Simulation summary

AuAgK<sub>2</sub>O<sub>4</sub> (Immm) was studied in r2SCAN, where its V/N equals 18.8 A^3/atom.

Within r2SCAN+rVV10, Na<sub>2</sub>BO<sub>4</sub>H<sub>4</sub>Cl (P4/nmm) is found to have a V/N of 10.2 A^3/atom. When it is measured, the volume is 10.64 Å³/atom (diffraction).

TaAgCl<sub>7</sub> (P1) was studied in r2SCAN+rVV10, where its V/N equals 25.2 A^3/atom.

Rb2NiMnCl6 (P4/mmm) was studied in r2SCANh, where its V/N equals 24.1 A^3/atom.

HgHo<sub>3</sub> (Pmc2<sub>1</sub>) was studied in r2SCAN, where its V/N equals 28.1 A^3/atom.

Within PBE, Ni<sub>3</sub>MnGe (P4/nmm) is found to have a V/N of 12.2 A^3/atom.

PtRuF6 (R-3) was studied in r2SCAN+rVV10, where its V/N equals 12.7 A^3/atom.

Within r2SCAN, Be<sub>2</sub>RuV (I4/mmm) (spin-unpolarized) is found to have a V/N of 10.7 A^3/atom.

Within r2SCAN, Fe3Rh2 (R-3m) is found to have a V/N of 13.1 A^3/atom.

TaMnO<sub>4</sub> (P-1) was studied in r2SCAN+U+rVV10, where its V/N equals 10.9 A^3/atom.

Within r2SCAN, V8N (P42/mnm) is found to have a V/N of 12.4 A^3/atom.

TaInN<sub>2</sub> (I-42d) was studied in r2SCAN, where its V/N equals 18.6 A^3/atom.

Within r2SCAN, ordered EuIrAs<sub>0.5</sub>P<sub>0.5</sub> (Pmc2<sub>1</sub>) is found to have a V/N of 20.9 A^3/atom.

CsAgAs2O6 (P1) was studied in r2SCAN, where its V/N equals 17.9 A^3/atom.

Within r2SCAN, FeMnTi (Cmcm) (spin-unpolarized) is found to have a V/N of 12.1 A^3/atom.

AcBiFe2O6 (Cm) was studied in r2SCAN, where its V/N equals 12.7 A^3/atom.

Within r2SCAN, Be<sub>2</sub>Ti (P6/mmm) is found to have a V/N of 11.4 A^3/atom.

Within PBE, Os<sub>2</sub>NpSi<sub>2</sub> (I4/mmm) is found to have a V/N of 16.8 A^3/atom.

Within r2SCAN+rVV10, Cu<sub>2</sub>SrGeSe<sub>4</sub> (Ama2) is found to have a V/N of 23.4 A^3/atom.

Within r2SCAN+U, FeK<sub>2</sub>SiO<sub>4</sub> (I-4) is found to have a V/N of 15.1 A^3/atom.

Within r2SCAN+rVV10, KLi4Br5 (I-4) is found to have a V/N of 27.8 A^3/atom.

vacancy-ordered double perovskite K2PdCl6 (Fm-3m) was studied in HSEsol, where its V/N equals 25.3 A^3/atom. As measured, K2PdCl6 (Fm-3m) has a volume of 24.86 Å³/atom (diffraction).

Within r2SCAN+U, NiSrTeO<sub>6</sub> (P6<sub>3</sub>) is found to have a V/N of 13.8 A^3/atom.

Cs<sub>5</sub>O<sub>2</sub>F<sub>5</sub> (C2/m) was studied in HSE06+D3, where its V/N equals 26.7 A^3/atom.